Calculated properties

PBE run on U2OsC2 in I4/mmm finished: energy of formation = -0.20 eV per atom
r2SCAN run on YMg2Si2 in P4_2/mnm, #136 finished: energy of formation = -0.37 eV per atom
r2SCAN run on RhPdAs in P4/nmm, #129 finished: energy of formation = -0.49 eV per atom
r2SCAN+rVV10 run on CdGa4Sb4Te in Cm, #8 finished: energy of formation = -0.24 eV per atom
r2SCAN run on USbP in P4/nmm, #129 finished: energy of formation = -0.81 eV per atom
r2SCAN run on Ba2InOsO6 in Fm-3m finished: energy of formation = -2.24 eV per atom
r2SCAN run on WIrAl2 in P4/nmm, #129 finished: energy of formation = -0.53 eV per atom
r2SCAN run on CsMn2Zn2As3 in P4mm, #99 finished: energy of formation = -0.50 eV per atom
r2SCAN run on TlMn4AsS3 in Amm2 finished: energy of formation = -0.78 eV per atom
r2SCAN run on PaZrAs2 in R-3m, #166 finished: energy of formation = -1.26 eV per atom
LDA run on ScNiP in P6_3/mmc, #194 finished: energy of formation = -1.28 eV per atom
r2SCAN run on Ac2CoReO6 in P2_1/c, #14 finished: energy of formation = -2.60 eV per atom
r2SCAN+U run on AgMnF3 in R-3c, #167 finished: energy of formation = -2.24 eV per atom
r2SCAN+D4 run on N2S5O4Cl4 in C2, #5 finished: energy of formation = -0.33 eV per atom
PBE run on Cu3TiS3I in R3m, #160 finished: energy of formation = -0.66 eV per atom
r2SCAN run on Mn2RhGe2 in Pmma, #51 finished: energy of formation = -0.30 eV per atom
r2SCAN run on CaSi2CN2 in Cm, #8 finished: energy of formation = -1.00 eV per atom
r2SCAN+rVV10 run on PbLuO2F in Pnma, #62 finished: energy of formation = -2.99 eV per atom
r2SCAN+rVV10 run on β-TlB3O5 finished: energy of formation = -2.36 eV per atom
r2SCAN run on Ta2H in P4_2/mmc, #131 finished: energy of formation = -0.02 eV per atom [expt.: Ta2H (phase not stated): formation enthalpy -0.113 eV/atom (single crystal, 298 K)]
PBE0 run on RbK3Cl4 in Im-3m, #229 finished: energy of formation = -2.02 eV per atom
r2SCAN run on Tl2Bi5O12 in P-1, #2 finished: energy of formation = -1.03 eV per atom
r2SCAN run on MnFe in Pm-3m finished: energy of formation = 0.13 eV per atom
r2SCAN+rVV10 run on Mn2F7 in P21/m finished: energy of formation = -2.68 eV per atom
HSEsol run on Cs2Cu2SnS4 in C222, #21 finished: energy of formation = -0.80 eV per atom
r2SCAN run on Sc3NbH8 in Pm-3m, #221 finished: energy of formation = -0.66 eV per atom
r2SCAN run on LiAlSiO4 in Pc, #7 finished: energy of formation = -3.01 eV per atom [expt.: LiAlSiO4 (β-eucryptite): formation enthalpy -2115 kJ/mol (298 K)]
r2SCAN+rVV10 run on KNi3TlS2 in R-3m finished: energy of formation = -0.48 eV per atom
r2SCAN run on NaVH4 in P4/mmm, #123, no spin finished: energy of formation = -0.10 eV per atom
r2SCAN run on AlPO4 in Fddd, #70 finished: energy of formation = -2.84 eV per atom [expt.: AlPO4 (P3221): formation enthalpy -1734 kJ/mol (298.15 K, HF solution calorimetry of Juza et al.)]
r2SCAN run on KLaMg2Pb2 in P4/nmm, #129 finished: energy of formation = -0.49 eV per atom
r2SCAN+rVV10 run on Y2GeIBr in P3m1, #156 finished: energy of formation = -1.57 eV per atom